First-principles data

With r2SCAN+U+rVV10, we obtain for Mg<sub>5</sub>CuCl<sub>12</sub> (C2/m, No. 12) a nearest neighbours (Cu–Cl) of 2.35 Å and a nearest neighbours (Mg–Cl) of 2.44 Å. With DFT-r2SCAN, we obtain for bismuth scandate (Pnma, No. 62) a volume of 14 Å³/atom. Measurements on it find a volume of 13.74 Å³/atom (300 K, diffraction).